Within r2SCAN meta-GGA, HfNb5Ta2 in Cmmm is found to have a bulk modulus B0 of 167 GPa.
Bi28K4Pb11Sr28 in P23 was studied in r²SCAN+rVV10, where its bulk modulus B0 equals 27 GPa.
Hf2B2N in R-3m was studied in DFT (PBEsol), where its bulk modulus B0 equals 268 GPa.
Experimentally, BiS2 (C2/m) has a bulk modulus of 35.5 GPa (monoclinic high-pressure phase, powder XRD in diamond anvil cell). Within r²SCAN+rVV10, BiS2 in C2/m is found to have a bulk modulus B0 of 38 GPa.
Within DFT (PBEsol), Zr3AlC3 in P63/mmc is found to have a bulk modulus B0 of 195 GPa.
Within r2SCAN meta-GGA, Bi3InPt4 in P-6m2 is found to have a bulk modulus B0 of 121 GPa.
Nb8V2Tc4O7 in P4/mmm was studied in r2SCAN meta-GGA, where its bulk modulus B0 equals 236 GPa.
Within r2SCAN meta-GGA, C4TiV3 in R-3m is found to have a bulk modulus B0 of 307 GPa.
Within r2SCAN meta-GGA, Tl2O in R-3m is found to have a bulk modulus B0 of 21 GPa.
BiO3Rb in Pm-3m was studied in r²SCAN+rVV10, where its bulk modulus B0 equals 107 GPa.
Within r2SCAN meta-GGA, Sc2Mg6N in R-3m is found to have a bulk modulus B0 of 55 GPa.
Cu2FeO4Rh in P2/m was studied in r²SCAN+U, where its bulk modulus B0 equals 168 GPa.